According to PBEsol, AgO4I in I-42m, No. 121 has a lattice parameter along the a axis of 5.125 Å, a c-axis lattice parameter of 7.034 Å, a D_calc of 5.371 g/cc, an average nearest-neighbor distance ⟨dNN⟩ of 1.899 Å and a closest atom–atom distance of 1.808 Å. In the lab, AgO4I (I41/a) shows a density of 5.57 g/cm³.
According to PBEsol, BAlN2 in P-4m2, No. 115 (at a (001) biaxial strain of -1%, indices referred to the ordered structure's axes) has a lattice parameter along the a axis of 2.769 Å and a c-axis lattice parameter of 4.163 Å.
According to PBE, ordered In0.8Al0.2P in Cm, No. 8 has a lattice parameter along the a axis of 7.184 Å, a lattice parameter b of 4.148 Å and a c-axis lattice parameter of 17.11 Å.
At the r2SCAN level, C substituting for N (site 2 of 4) in Si2GeN4 in P21/m (1 in 16) shows a lattice parameter along the a axis of 7.773 Å, a lattice parameter b of 2.979 Å, a c-axis lattice parameter of 7.799 Å, a ⟨d⟩ from the doped site to its 3 NNs of 1.814 Å and a ΔV/V (per-atom volumes) of 1.365 %.
At the PBEsol level, MgPb2 in P-6m2, No. 187 shows a lattice parameter along the a axis of 3.472 Å and a c-axis lattice parameter of 15.71 Å.
At the PBEsol level, ordered In0.75Ga0.25As in Amm2, No. 38 shows a lattice parameter along the a axis of 4.228 Å, a lattice parameter b of 8.467 Å and a c-axis lattice parameter of 11.97 Å.
At the PBEsol level, SnGeSiN4 in Pm, No. 6 shows a lattice parameter along the a axis of 8.008 Å, a lattice parameter b of 3.127 Å and a c-axis lattice parameter of 8.047 Å.
At the PBEsol level, ordered Si0.5Ge0.5 in Imm2, No. 44 shows a lattice parameter along the a axis of 3.929 Å, a lattice parameter b of 3.934 Å, a c-axis lattice parameter of 16.64 Å, a D_calc of 3.900 g/cc, an average nearest-neighbor distance ⟨dNN⟩ of 2.392 Å and a smallest separation between two non-hydrogen atoms of 2.369 Å.
At the r2SCAN level, 4H-Ge shows a lattice parameter along the a axis of 4.004 Å, a c-axis lattice parameter of 13.14 Å, a D_calc of 5.289 g/cc, an average nearest-neighbor distance ⟨dNN⟩ of 2.452 Å and a smallest separation between two non-hydrogen atoms of 2.450 Å. Measurements on it find a = 3.99, c = 13.107 Å (4-layer polytype, powder X-ray diffraction refinement). Measurements on Ge (diamond, Fd-3m) find a density of 5.35 g/cm³ (293 K).
According to PBE, Bi replacing Ti (Bi_Ti) in ordered Hf0.5Ti0.5O2 in P2_12_12, No. 18 (sublattice concentration 1/4) has a lattice parameter along the a axis of 4.830 Å, a lattice parameter b of 5.187 Å, a c-axis lattice parameter of 5.750 Å, a ⟨d⟩ from the doped site to its 6 NNs of 2.234 Å and a ΔV/V (per-atom volumes) of 4.848 %.
According to PBE, a film, in (110) orientation, of MgTiAgTl (around 10 Å in thickness) has a lattice parameter along the a axis of 4.810 Å, a lattice parameter b of 6.803 Å, an average nearest-neighbor distance ⟨dNN⟩ of 2.848 Å and a vertical height h between the lowest and highest atoms of 8.220 Å.
At the PBE level, Pb substituting for Al (site 2 of 3) in Mg5Al3 in Amm2 (1 in 24) shows a lattice parameter along the a axis of 5.037 Å, a lattice parameter b of 6.127 Å, a c-axis lattice parameter of 10.57 Å, a ⟨d⟩ from the doped site to its 12 NNs of 3.160 Å and a ΔV/V (per-atom volumes) of 1.175 %.
At the PBEsol level, SrSO3 in P21/m shows a lattice parameter along the a axis of 4.403 Å, a lattice parameter b of 5.250 Å, a c-axis lattice parameter of 6.255 Å, a D_calc of 4.006 g/cc, an average nearest-neighbor distance ⟨dNN⟩ of 1.753 Å and an angle β between the conventional lattice vectors a and c of 106.0 °. In the lab, SrSO3 (orthorhombic) shows a density of 3.9 g/cm³.
At the PBE+D3(BJ) level, WMoTe4 in Cm shows a lattice parameter along the a axis of 13.83 Å, a lattice parameter b of 3.499 Å, a c-axis lattice parameter of 6.062 Å, a D_calc of 9.043 g/cc, an average nearest-neighbor distance ⟨dNN⟩ of 2.712 Å and an angle β between the conventional lattice vectors a and c of 98.41 °.
According to PBEsol, Au replacing Mg (Au_Mg) in MgO (3.7% Au doping) has a lattice parameter along the a axis of 4.238 Å, a ⟨d⟩ from the doped site to its 6 NNs of 2.262 Å and a ΔV/V (per-atom volumes) of 1.989 %.
According to PBEsol, HgZnTe2 in P3m1 has a lattice parameter along the a axis of 4.435 Å, a c-axis lattice parameter of 7.326 Å, a D_calc of 6.936 g/cc, an average nearest-neighbor distance ⟨dNN⟩ of 2.685 Å and a closest atom–atom distance of 2.636 Å.